DFT results

- monoclinic Ga3 N8 V3 (space group Pm): PET-OMat-S (machine-learned potential) (remark: without LO-TO splitting) ω_max(Γ) 900 cm⁻¹
- Ba3TaTi2O9 (space group P4/mmm): SevenNet-0 (machine-learned potential) ΔH_f -3.09 eV per atom
- orthorhombic Al4 Co1 Cu2 Ir1 (space group Cmm2), uniaxially strained by +1.5% along [010]: MACE-MPA-0 (machine-learned potential) volume per atom 13.1 A^3/atom
- cubic CsPbCl3 (space group Pm-3m): PBE computed E_gap 2.18 eV
- cubic Ge1 Ni4 O8 Ti1 (space group F-43m): PET-OMat-S (machine-learned potential) volume per atom 10.5 A^3/atom
- trigonal Ir1 S2 (space group P-3m1): PBE+D3(BJ) D_calc 8.466 g/cm³, average nearest-neighbor distance 2.363 Å, unit-cell parameter a 3.509 Å, unit-cell parameter c 4.715 Å, minimum distance from Ir to any other atom 2.363 Å [measured: Ir1 S2 (orthorhombic, Pnma): density 8.43 g/cm³]
- tetragonal Al3 Fe1 Ga1 Ni3 (space group P4mm): PET-OMat-S (machine-learned potential) volume per atom 12.0 A^3/atom
- fcc Cu, (001) in-plane biaxial strain of -0.8%: PBEsol mean density of states in a window of roughly ±0.2 eV centred on E_F 0.294 states/eV per atom, Fermi-surface average of v_F 11.00 10⁵ m/s, elastic strain energy 0.821 meV per atom, average in-plane normal stress (+ tensile, − compressive) -1.314 GPa
- monoclinic Bi3 Sb1 Se1 Te5 (space group Pm): PBE0@PBE computed E_gap 1.05 eV
- orthorhombic Hf1 O8 Sn3 (space group Cmmm): PBE lowest optical phonon frequency at Γ (imaginary shown as negative) 99.11 cm⁻¹, average electronic part of the relative permittivity 4.597, long-wavelength refractive index n_∞ averaged over polarisation directions 2.144
- zinc blende GaAs (space group F-43m), uniaxially strained by +1% along [111]: bond-order (force field) elastic strain energy 0.836 meV per atom, uniaxial stress (tension positive) 1.182 GPa
- Ge2SbScTe5 (space group P3m1): PBE0 computed E_gap 1.27 eV
- S1 Se1 W1, two-dimensional crystal: PBEsol computed E_gap 1.85 eV
- tetragonal La1 Lu1 Nb2 O8 (space group I-4): RPBE (remark: doubtful) m_h* (harmonic average over directions) 2.229 mₑ
- tetragonal Nb1 P1 (space group I41md), +3% strain along the [001] axis, no transverse cell relaxation: optB88-vdW (remark: without LO-TO splitting) ω_max(Γ) 362 cm⁻¹ [measured: unstrained Nb1 P1 (I41md): highest zone-centre phonon 391 cm⁻¹ (single crystal, Raman at room temperature)]
- Co3PdSi4 (space group R3): LDA mean density of states in a window of roughly ±0.2 eV centred on E_F 0.409 states/eV per atom
- cubic Bi1 Li2 Nb1 O6 (space group Fm-3m): r²SCAN computed direct band gap 1.456 eV
- cubic Al1 Mn1 Ru1 Ta1 (space group F-43m), (001) in-plane biaxial strain of -1.5%: PBE computed E_gap 0.00 eV
- rhombohedral B1 In1 N2 (space group R3m): PBE m_h* (harmonic average over directions) 0.347 mₑ
- RhBi2 (space group P21/c), -3% biaxial strain in the (001) plane: PBEsol volume per atom 23.4 A^3/atom [measured: unstrained RhBi2 (P21/c): volume 24.14 Å³/atom (diffraction)]
- trigonal Ge1 S3 Se1 Sn1 (space group P3m1): PBE+D3(BJ) volume per atom 21.5 A^3/atom
- RbFeVF6 (space group Imma): PBE+U volume per atom 16.6 A^3/atom
- monoclinic Ge6 Si3 Sn1 (space group Cm), uniaxially strained by +1.2% along [100]: HSE06@PBE (remark: doubtful: the step to a band edge, which was taken from another method's bands, may not hold here) computed E_gap 0.62 eV
- orthorhombic O4 Ta1 W1 (space group Cmmm): PET-OMAD-S (machine-learned potential) lowest optical phonon frequency at Γ (imaginary shown as negative) 116.8 cm⁻¹
- trigonal S1 Se1 Sn1 (space group P3m1): r²SCAN computed E_gap 0.64 eV [measured: S1 Se1 Sn1 (alloy, P-3m1): band gap 1.59 eV (nanostructure, diffuse reflectance)]
- tetragonal As4 C1 Hf4 (space group I4/mmm): PBE+rVV10L (remark: doubtful: it includes the strain energy of another functional's geometry) ΔH_f -0.29 eV per atom
- trigonal Au3 In1 Sn4 (space group P-3m1): PBEsol volume per atom 24.1 A^3/atom
- trigonal Se1 Sn2 Te3 (space group P3m1): r2SCAN+rVV10 computed E_gap 0.00 eV
- Sb2 Sn1 Te4, two-dimensional crystal, biaxial strain ε_∥ = -0.8%: PET-OMat-S (machine-learned potential) lowest optical phonon frequency at Γ (imaginary shown as negative) 29.94 cm⁻¹
- hexagonal Cu4 Ga2 O7 (space group P63/mmc): PBEsol volume per atom 10.9 A^3/atom
- cubic Ni (space group Fm-3m): r²SCAN mean density of states in a window of roughly ±0.2 eV centred on E_F 1.221 states/eV per atom, Fermi-surface average of v_F 3.572 10⁵ m/s, spin polarization P close to the Fermi level -76.84 %, largest local spin magnetic moment μ_spin 0.822 μB [measured: ordered moment 0.6 μB (fcc, for Ni, 0 K, neutron diffraction)]
- W3Mo (space group P2/m), -2.4% biaxial strain in the (100) plane, other dimensions held: PBE mean density of states in a window of roughly ±0.2 eV centred on E_F 0.487 states/eV per atom, Fermi-surface average of v_F 7.567 10⁵ m/s, elastic strain energy 42.40 meV per atom, average in-plane normal stress (+ tensile, − compressive) -18.48 GPa